First-principles data

hybrid DFT (HSE06) gives GaZn₃O₃N in #156 a theoretical minimum direct band gap of 2.36 eV, a theoretical E_g^SOC of 2.35 eV, a mass density of 5.78 g/cc and a decomposition energy (negative if stable) of 5 meV atom⁻¹. hybrid DFT (HSE06) predicts that trirutile-type Ta₂MgO₆ has a theoretical minimum direct band gap of 4.51 eV. In the lab, it shows a band gap of 4.28 eV (absorption edge in optical transmission). PBE0 gives SrGa2O4 in Pmmn a theoretical minimum direct band gap of 5.63 eV, a theoretical E_g^SOC of 5.52 eV, a mass density of 5.49 g/cc and a decomposition energy (negative if stable) of 74 meV atom⁻¹. Experimentally, SrGa2O4 (phase not stated) has an optical gap of 4.7 eV (optical absorption). hybrid DFT (HSE06) predicts that Ga₄ZnP₄S in #44 has a theoretical minimum direct band gap of 2.54 eV. r²SCANh predicts that antifluorite SnMg₂ has a theoretical minimum direct band gap of 2.41 eV, a mass density of 3.62 g/cc and a decomposition energy (negative if stable) of -69 meV atom⁻¹. Measurements on it find a smallest direct gap of 1.2 eV and a density of 3.53 g/cm³ (298 K). hybrid DFT (HSE06) predicts that GaAuTe₂ in #122 has a theoretical minimum direct band gap of 0.23 eV, a mass density of 7.20 g/cc and a decomposition energy (negative if stable) of 13 meV atom⁻¹. hybrid DFT (HSE06) predicts that rhombohedral MoS₂ has a theoretical minimum direct band gap of 2.19 eV. r²SCAN+D4 gives Hg₂S₂O₇ in #5 a theoretical minimum direct band gap of 3.33 eV and a theoretical E_g^SOC of 2.95 eV. hybrid DFT (HSE06) gives PtLiSbS₂ in #29 a theoretical minimum direct band gap of 1.02 eV. hybrid DFT (HSE06) gives MgIn3SnP5 in P1 a theoretical minimum direct band gap of 1.69 eV. hybrid DFT (HSE06) gives rhombohedral Sb2Te3 in R-3m a theoretical minimum direct band gap of 0.43 eV. hybrid DFT (HSE06) predicts that Ca₇Ge₂Bi₂ in #166 has a theoretical minimum direct band gap of 1.36 eV. hybrid DFT (HSE06) predicts that alpha-PbO2-type GeO2 in Pbcn has a theoretical minimum direct band gap of 4.07 eV, a mass density of 6.37 g/cc and a decomposition energy (negative if stable) of 39 meV atom⁻¹. Measurements on GeO2 (phase not stated) find a density of 4.25 g/cm³. Measurements on GeO2 (rutile, P42/mnm) find a band gap of 4.68 eV (10 K, optical absorption). hybrid DFT (HSE06) predicts that AlLiK₄O₄ in #61 has a theoretical minimum direct band gap of 4.28 eV. HSE06+D3 gives HgZn4Te5 in R3m a theoretical minimum direct band gap of 1.46 eV, a mass density of 6.36 g/cc and a decomposition energy (negative if stable) of 12 meV atom⁻¹. HSEsol gives Ti₅Cr₄GeO₁₈ in #1 a theoretical minimum direct band gap of 3.21 eV, a theoretical E_g^SOC of 3.11 eV, a mass density of 4.86 g/cc and a decomposition energy (negative if stable) of 35 meV atom⁻¹. hybrid DFT (HSE06) gives CoCaO₂ in #166 a theoretical minimum direct band gap of 4.21 eV. hybrid DFT (HSE06) predicts that VTiPb₂O₆ in #107 has a theoretical minimum direct band gap of 3.34 eV. hybrid DFT (HSE06) gives Al₂GeO₅ in #141 a theoretical minimum direct band gap of 5.87 eV and a mass density of 4.02 g/cc. hybrid DFT (HSE06) gives In₇Sb₃Te₆ in #5 a theoretical minimum direct band gap of 1.00 eV, a mass density of 5.58 g/cc and a decomposition energy (negative if stable) of 16 meV atom⁻¹. hybrid DFT (HSE06) gives In₄RaSe₇ in #31 a theoretical minimum direct band gap of 2.03 eV. hybrid DFT (HSE06) predicts that RhInAg₂O₄ in #162 has a theoretical minimum direct band gap of 2.30 eV and a mass density of 7.56 g/cc. hybrid DFT (HSE06) predicts that Ga₂Zn₄Te₅ in #141 has a theoretical minimum direct band gap of 0.63 eV and a theoretical E_g^SOC of 0.60 eV. hybrid DFT (HSE06) predicts that LuNdF₆ in #26 (remark: 4f levels left out) has a theoretical minimum direct band gap of 9.77 eV and a theoretical E_g^SOC of 9.36 eV.